Simulation summary

w-boron nitride by DFT (PBE) -> polycrystalline shear modulus in the Voigt-Reuss-Hill approximation 381.9 GPa, VRH Young's modulus 853.2 GPa, stiffness matrix element C11 922.8 GPa, stiffness matrix element C12 128.8 GPa, stiffness matrix element C13 57.92 GPa; vs measured: BN (h-BN, P63/mmc): Young's modulus = 84 GPa (ceramic, 298 K); BN (zincblende, F-43m): shear modulus = 410 GPa (ceramic, resonance ultrasound spectroscopy with micromechanics correction)
TiTaNb4N6 (No. 156), shear strain of +4.5% between the [0001] and [1-100] directions by rev-vdW-DF2 -> density of states within about 0.4 eV of the Fermi energy 0.284 states/eV per atom
Hf2TiSiO8 (No. 119), uniaxial strain ∥ [110]: +1.2% by PET-OMat-S (machine-learned potential) -> volume 11.7 Å3/atom
AgSbF4 (Cmmm) by DFT (PBEsol) -> formation enthalpy -1.75 eV per atom
AlInGa2S6 (No. 146) by PBEsol0 -> calculated band-gap energy 2.77 eV
PbCdSeTe (No. 160), +3% strain along the [11-20] axis, no transverse cell relaxation by HSE06 hybrid DFT -> calculated band-gap energy 0.56 eV
InGaAl2AsSb3 (Pm), +1% uniaxial strain along [010] by DFT (PBEsol) (remark: doubtful: the gap is so narrow that the bands may be crossed or inverted) -> calculated band-gap energy 0.08 eV
InGa3Sb4 (No. 156), -3% (0001) biaxial strain by PBEsol+D3(BJ) -> strain energy 20.72 meV per atom, mean in-plane normal stress in the tension-positive convention -3.836 GPa
HfRhGe (No. 189), pressurized to 8 GPa by r2SCAN meta-GGA -> change in cell volume -3.712 %
AgCuAl (No. 156), uniaxial strain ∥ [0001]: +1.2% by EAM (force field) -> strain energy 0.976 meV per atom, stress along the uniaxial loading direction (positive for tension) 1.694 GPa
WMoSe2Te2 (No. 156) by PBE+D3(BJ) -> electron band mass 0.46 m0
In4Te2SeS, atomically thin sheet, -0.75% uniaxial strain along the shortest lattice vector by MACE-MPA-0 (machine-learned potential) -> strain energy 0.254 meV per atom, in-plane uniaxial stress (+ tensile, − compressive) -0.287 N/m